Calculated properties

Ti<sub>3</sub>PbO<sub>7</sub> (#166)
functional: DFT-HSE06
calculated direct band gap: 3.50 eV
calculated electronic band gap E<sub>g</sub> with SOC included: 3.21 eV
density: 6.19 g/cc
energy relative to competing phases: 90 meV/atom
measured: Ti3PbO7 (monoclinic, P21/m): density 5790 kg/m³, or 5.79 g/cm³

Cu<sub>3</sub>CsS<sub>2</sub> (#164)
functional: DFT-r2SCAN
modulus of rigidity: 9 GPa
Young modulus: 24 GPa

Pt<sub>6</sub>TaHf<sub>2</sub> (#63)
functional: DFT-r2SCAN
modulus of rigidity: 71 GPa
Young modulus: 192 GPa

Hg2CdS3 (C2)
functional: DFT-r2SCAN
volume per atom: 24.4 Å3/atom

AlSn2Ge2TaO12 (Cmm2)
functional: DFT-r2SCAN
formation enthalpy: -2.25 eV/atom

Al<sub>2</sub>Ta<sub>3</sub>C (#213)
functional: DFT-r2SCAN
net magnetization: 0.00 Bohr magnetons per atom

Mo<sub>3</sub>B<sub>4</sub> (#71), spin-orbit: if heavy
functional: r2SCAN with the coupling to phonons
Sommerfeld coefficient γ (r2SCAN, SOC-corrected where applicable): 13.14 mJ/(mol K²)

TiGe<sub>3</sub>O<sub>8</sub> (#65), temperature: 300
functional: Boltzmann equation in PET-MAD, on a structure that the potential relaxed and DFT didn't
mean LTC at 300 K (phonon Boltzmann equation, machine-learned force field): 25.44 W/(m K)
κ<sub>L</sub> along the highest-κ<sub>L</sub> direction (BTE, MLIP, 300 K): 32.84 W/(m K)
phonon thermal conductivity κ<sub>ph</sub> in the direction where it is lowest, from the Boltzmann equation with an ML potential at 300 K: 21.18 W/(m K)
highest-to-lowest directional ratio of lattice thermal conductivity κ<sub>l</sub> at 300 K obtained by solving the BTE with a machine learning potential (MLP): 1.55
isotopically pure mean κ<sub>L</sub> at 300 K (MLIP, BTE): 26.21 W/(m K)
mean relative phonon linewidth at 300 K (BTE, machine-learning potential): 1.31 %

Ca<sub>2</sub>P (#166)
functional: DFT-r2SCAN
modulus of rigidity: 13 GPa
Young modulus: 33 GPa

Cs<sub>2</sub>I<sub>4</sub>O<sub>11</sub> (#4)
functional: DFT-HSE06
volume per atom: 20.2 Å3/atom
measured: Cs2I4O11 (P21/c): volume 19.29 Å³/atom (293 K, diffraction)

Sn<sub>2</sub>Tl<sub>2</sub>TeS<sub>4</sub> (#15)
functional: r2SCAN+rVV10
modulus of rigidity: 15 GPa
Young modulus: 39 GPa

ThGd<sub>2</sub>SrAs<sub>4</sub> (#13), temperature: 300
functional: Boltzmann equation in r2SCAN+rVV10
average phonon broadening relative to mode frequency at 300 K from the BTE with the r2SCAN functional: 0.54 %
ratio of coherence conductivity κ<sub>c</sub> to total lattice thermal conductivity κ<sub>L</sub> at 300 K (BTE with the r2SCAN functional): 2.51 %

SnAuLa (#216), temperature: 300
functional: DFT-r2SCAN
largest eigenvalue of κ<sub>lat</sub> (r2SCAN, phonon BTE, T = 300 K): 2.41 W/(m K)
average LTC at 300 K excluding isotope scattering, from r2SCAN Boltzmann transport calculations: 2.43 W/(m K)
proportion of heat-carrying phonon scattering due to four-phonon interactions in an r2SCAN BTE calculation at 300 K: 14.0 %
MFP below which phonons contribute 50% of κ<sub>lat</sub> at 300 K (r²SCAN, BTE): 61.7 nm
aa component of the lattice thermal conductivity tensor at 300 K (BTE with r2SCAN force constants): 2.41 W/(m K)
κ<sub>ph</sub>(300 K) parallel to b from the Peierls–Boltzmann equation at the r²SCAN level: 2.41 W/(m K)

SnSeS (P-3m1), (10-14) surface
functional: r2SCAN+rVV10
surface energy γ: 0.41 J m-2

lead(IV) sulfide (PbS<sub>2</sub>) (#164)
functional: DFT-r2SCAN
net magnetization: 0.00 Bohr magnetons per atom

Cr<sub>2</sub>O<sub>3</sub>F (#31)
functional: DFT-r2SCAN
volume per atom: 9.9 Å3/atom